Calculated properties

| compound | symmetry | case | functional | remark | enthalpy of formation [eV atom⁻¹] | lab value |
|---|---|---|---|---|---|---|
| CrFePtNi | Pmm2 | - | MACE-MPA-0 (machine-learned potential) | - | -0.08 | - |
| Al2AsBr | Cm | - | MACE-MPA-0 (machine-learned potential) | doubtful: it includes the strain energy of another functional's geometry | -0.37 | - |
| ordered Ta0.5Nb0.5P | P-6 | - | r²SCAN+rVV10+SOC | - | -0.50 | - |
| Na3TiF8 | Cmcm | - | LDA | doubtful: it includes the strain energy of another functional's geometry | -3.00 | - |
| TaW2N3 | P-6m2 | - | PET-OMat-S (machine-learned potential) | - | -0.53 | - |
| In3Al2NSb4 | R3m | - | PBEsol | - | 0.11 | - |
| Na2LiGa3S3Se3 | P31m | P31m order with 33% unlike pairs | PBE+D3 | doubtful: it includes the strain energy of another functional's geometry | -0.88 | - |
| CuGaTi2O6 | P4/mmm | - | r2SCAN | doubtful: it includes the strain energy of another functional's geometry | -1.88 | - |
| ZrMoCN | P3m1 | - | r2SCAN | doubtful: it includes the strain energy of another functional's geometry | -0.54 | - |
| Cd3SSe2 | P-3m1 | - | MACE-MPA-0 (machine-learned potential) | - | -0.49 | - |
| TiPtS4 | P2/m | - | MACE-MPA-0 (machine-learned potential) | doubtful: it includes the strain energy of another functional's geometry | -0.70 | - |
| CaLaAl2O6 | Fm-3m | - | r2SCAN | doubtful: it includes the strain energy of another functional's geometry | -3.30 | - |
| ordered Hf0.25Zr0.75Se2 | C2/c | - | PBE+rVV10L | doubtful: it includes the strain energy of another functional's geometry | -1.18 | - |
| TaCrN2 | Imm2 | - | r2SCAN | doubtful: it includes the strain energy of another functional's geometry | -0.90 | - |
| Ca5Si3 | I4/mcm | - | LDA | - | -0.52 | formation enthalpy -442.4 kJ/mol (powder, 298 K, Knudsen effusion mass spectrometry and microbalance) |
| CaZn3O4 | Cm | - | PBEsol | - | -1.80 | - |